TiRh4Al5 (P4/mmm)
functional: r²SCAN
DOS within ~0.2 eV of EF: 0.322 states/eV per atom

Nb8Re (I4/mmm)
functional: GGA-PBEsol
K0: 201 GPa

LaAuCu2 (R3m)
functional: optB88-vdW
DOS within ~0.2 eV of EF: 0.625 states/eV per atom
mean Fermi velocity ⟨vF⟩: 4.352 10⁵ m/s

BaAl2HfO6 (R32)
functional: GGA-PBEsol
remark: without LO-TO splitting
highest Γ-point phonon frequency: 751 cm-1

oxygen (P42/mnm), at 2 GPa
functional: rev-vdW-DF2
energy at which optical absorption first reaches 10 per micrometre: 5.588 eV
reflectance (589 nm): 4.348 %
index of refraction at 589 nm: 1.527
imaginary part of the refractive index at 589 nm: 0.000
index of refraction at 193 nm: 2.079
imaginary part of the refractive index at 193 nm: 0.989
experiment: O2 (solid) at ambient pressure: refractive index 1.25 (4 K)

CdZnS2 (P-4m2), -0.8% biaxial strain in the (110) plane
functional: r²SCAN
computed direct band gap: 1.985 eV

S (C2221)
functional: r²SCAN+D3(BJ)
remark: doubtful: it relaxed to a cell whose proportions differ from the given one's by over 8%
cell volume per atom: 24.7 A^3/atom
experiment: S (Fddd): volume 25.32 Å³/atom (diffraction)

LaSO (Cmce)
functional: PBE0@PBE
computed band gap Eg: 3.34 eV
experiment: band gap 2.56 eV (powder, diffuse reflectance)

Lu2AsTe (P3m1)
functional: r²SCAN
theoretical density: 9.120 g/cc
average distance from each atom to its closest neighbor: 2.872 angstrom
length of lattice vector a: 4.086 angstrom
lattice parameter c: 27.82 angstrom

In2AlAs3 (Imm2)
functional: AM05
hole effective mass (harmonic mean over directions): 0.077 mₑ

Ga2AsBi (I-42d), at 1.5 GPa
functional: r²SCAN
length of lattice vector a: 5.966 angstrom
lattice parameter c: 11.82 angstrom
theoretical density: 6.684 g/cc
average distance from each atom to its closest neighbor: 2.520 angstrom
minimum first-shell distance around Ga: 2.460 angstrom
longest Ga bond length in the first coordination shell: 2.702 angstrom

grumiplucite (HgBi2S4) (C2/m)
functional: RS-DDH
computed band gap Eg: 1.75 eV
experiment: band gap 1.41 eV (powder, diffuse reflectance)